First-principles data

PBE+D3(BJ) run on InGaSe₂ [P3m1], 2D sheet, 2 layers thick finished: calculated band gap Eg = 1.06 eV
DFT-LDA run on M'-YTaO₄ [P2/c] finished: calculated band gap Eg = 3.91 eV; vs experiment: band gap 5.1 eV (powder, absorption edge and luminescence excitation)
r²SCAN+rVV10 run on Ga5As2Sb3 [R3m], (11-20) surface, 8.5 Å film finished: calculated band gap Eg = 0.94 eV
DFT (PBEsol) run on Ti₂Nb₃CN₄ [Immm] finished: calculated band gap Eg = 0.00 eV
PBE+D2 run on NiSO [R3m] finished: calculated band gap Eg = 0.00 eV
PBE+rVV10L run on Bi₂Te₃, 2D sheet finished: calculated band gap Eg = 0.92 eV
DFT (PBE) run on InScN₂ [P3m1], (11-20) surface plane, 7.1 Å thick film finished: calculated band gap Eg = 1.40 eV
DFT (PBE) run on MgZnSnO₄ [Imma] finished: calculated band gap Eg = 0.86 eV
HSE06@PBE run on In5P4As [Imm2], (100) surface, 4.2 Å film finished: calculated band gap Eg = 2.37 eV
PBE0@PBE run on MoSTe, sheet finished: calculated band gap Eg = 2.18 eV
DFT-LDA run on Ti2WN3 [C2/m] finished: calculated band gap Eg = 0.00 eV
HSE06 hybrid DFT run on GaAl₄As₃Sb₂ [R3m], (11-20) surface plane, 4.2 Å thick film finished: calculated band gap Eg = 2.38 eV
DFT-LDA run on Ga₂SeS [Pmn2₁], (1 0 0) surface plane, 7.5 Å thick film finished: calculated band gap Eg = 1.26 eV
DFT-LDA run on VFe [Pm-3m] finished: calculated band gap Eg = 0.00 eV
DFT-LDA run on HfTi₂VO₈ [Cm] finished: calculated band gap Eg = 0.16 eV
r2SCAN meta-GGA run on MgGeTi₂O₆ [R3] finished: calculated band gap Eg = 1.82 eV
r2SCAN meta-GGA run on TaNbTc₂ [Fm-3m], (1 1 0) surface plane, 9.0 Å thick film finished: calculated band gap Eg = 0.00 eV
SCAN run on corundum-type Ga₂O₃ finished: calculated band gap Eg = 3.32 eV; vs experiment: band gap 5.1 eV (α, corundum)
DFT (PBE) run on corundum-type In₂S₃, (0001) surface plane, 8.8 Å thick film finished: calculated band gap Eg = 1.83 eV; vs experiment: bulk In2S3 (β, I41/amd): band gap 2.0 eV (direct)
DFT (PBE) run on Si₅C [P3m1], (11-20) surface plane, 7.2 Å thick film finished: calculated band gap Eg = 0.00 eV
r2SCAN meta-GGA run on BeCdZnSe₃ [P3m1], (11-20) surface plane, 4.0 Å thick film finished: calculated band gap Eg = 2.96 eV
DFT (PBEsol) run on MnVO₄ [Cmmm], (1 0 0) surface plane, 12.6 Å thick film finished: calculated band gap Eg = 0.00 eV
rSCAN run on CeIr₂P₂ [P4/nmm] finished: calculated band gap Eg = 0.00 eV
DFT (PBE) run on MgZnO₂ [P-6m2], (11-20) surface plane, 3.5 Å thick film finished: calculated band gap Eg = 1.53 eV; vs experiment: MgZnO2 (alloy, P63mc): band gap 4.5 eV (film)
HSE06@PBE run on MgZnF₄ [P-42₁m] finished: calculated band gap Eg = 7.14 eV
r²SCANh run on Mg2Zn2S3Se [P3m1] finished: calculated band gap Eg = 3.06 eV
HSE06@PBE run on GaAlO₃ [R3c] finished: calculated band gap Eg = 5.68 eV; vs experiment: GaAlO3 (alloy, R-3c): band gap 6.45 eV (film, XPS energy-loss onset)
HSE06@PBE run on SnGeSe2 [P21/m], sheet, 3 layers (remark: doubtful: the step to a band edge, which was taken from another method's bands, may not hold here) finished: calculated band gap Eg = 1.26 eV
rSCAN run on tetragonal SrHfO₃ [I4/mcm] finished: calculated band gap Eg = 4.60 eV; vs experiment: SrHfO3 (cubic perovskite, Pm-3m): band gap 6.1 eV
DFT (PBE) run on corundum V₂O₃, (0001) surface plane, 4.7 Å thick film finished: calculated band gap Eg = 0.00 eV; vs experiment: bulk V2O3 (C2/c): band gap 0.6 eV (at an unstated temperature)
HSE06 hybrid DFT run on ScAg₂, (100)-oriented slab, thickness: approx. 7 Å finished: calculated band gap Eg = 0.00 eV
r2SCAN meta-GGA run on ZrOSe [P4/nmm], (100) surface, 9.1 Å film finished: calculated band gap Eg = 1.39 eV